Computed values

Formula  Space group  Case  Method  Result  experimental value
pyrite-type PtP$_2$  Pa$\bar{3}$  -  HSE06  calculated band gap 1.74 eV  -
Mn1 P1 W1  Pnma  -  r²SCAN  largest atomic moment 2.10 μB; magnetisation 0.00 T; size of the spin polarisation at Fermi level 0.0 %; lead of parallel spins over the best other order -74 meV per magnetic atom  -
LiFeF5  C2/c  -  r2SCAN+U  formation energy -2.45 eV per atom  -
HfGeBr6  R3  -  HSE06+D3  volume 30.2 Å³ per atom  -
K1 Ni1 Pt4 Si3  Cmcm  -  r²SCAN  magnetic moment 0.00 μB per atom  -
Cl1 Mn1 O3 Sr2  P4/nmm  -  PBE+U  volume 16.4 Å³ per atom  volume = 15.60 Å³/atom (diffraction)
Cu1 Hg1 I1 S1  Pna2$_1$  -  r2SCAN+rVV10  calculated band gap 0.94 eV  -
Ag1 K2 S4 V1  Fddd  -  r2SCAN+rVV10  volume 25.8 Å³ per atom  volume = 26.18 Å³/atom (diffraction)
Ga1 Li1 Mg4 O6  P3$_1$12  -  HSE06  volume 9.1 Å³ per atom  -
Ir5 P5 Ta4  I$\bar{4}$  -  r²SCAN  magnetic moment 0.00 μB per atom  -
K3 O4 V1  I$\bar{4}$3m  -  HSE06  calculated band gap 5.52 eV  -
Be2 Cu5 I9  P1  -  r2SCAN+rVV10  density 5.44 g/cm³; energy above competing phases 25 meV/atom; cohesive energy 2.93 eV/atom  -
Ag3 Cu1 F6  P$\bar{3}$m1  -  r²SCAN  volume 15.4 Å³ per atom  -
Mn2 O4 Zn1  Fddd  -  r²SCAN  formation energy -1.99 eV per atom  Mn2 O4 Zn1 (hetaerolite, I41/amd): formation enthalpy = -1337 kJ/mol (298.15 K)
Ge1 Na4 O4  Cmcm  -  a learned potential, on a structure that the potential relaxed and DFT didn't  volume by a learned potential, on a structure that it relaxed and DFT didn't 13.40 Å³ per atom; formation energy by a learned potential, on a structure that it relaxed and DFT didn't -1.919 eV per atom; energy above rivals by a learned potential, on a structure that it relaxed and DFT didn't 60 meV per atom  -
UNTe  P4/nmm  -  r²SCAN  density 9.60 g/cm³; energy above competing phases -54 meV/atom; cohesive energy 5.62 eV/atom; states at Fermi level 0.55 per eV per atom  density = 10.24 g/cm³ (PbFCl type, measured directly, not X-ray density, direct density measurement)
double perovskite Ca$_2$MgOsO$_6$  -  -  r²SCAN  density 5.67 g/cm³; energy above competing phases -46 meV/atom; cohesive energy 5.57 eV/atom; states at Fermi level 0.34 per eV per atom  -
LiCo4GaSe6  P63  -  r²SCAN  largest atomic moment 2.32 μB; magnetisation 0.00 T; lead of parallel spins over the best other order -127 meV per magnetic atom  -
CrSeF  I41md  -  PBE  formation energy -1.34 eV per atom  -
Eu2 Ge1 S4  P2$_1$/m  -  r2SCAN+rVV10  volume 24.4 Å³ per atom  volume = 24.56 Å³/atom (diffraction)
Al3 La1 Pt2  P6/mmm  -  r²SCAN  volume 18.6 Å³ per atom  -
Br1 Lu1 Se1  Pmmn  (001) slab  DD-RSH-CAM, with the vacuum from r2SCAN+rVV10  ionisation energy by DD-RSH-CAM 7.31 eV; electron affinity by DD-RSH-CAM 3.48 eV  -
Mn1 Ru2 Sb1  P4/mmm  -  r²SCAN  density 10.44 g/cm³; cohesive energy 4.74 eV/atom; states at Fermi level 0.55 per eV per atom  -
B2 Fe1 O6 Y1  P$\bar{3}$1c  -  r2SCAN+U  magnetic moment 0.00 μB per atom  -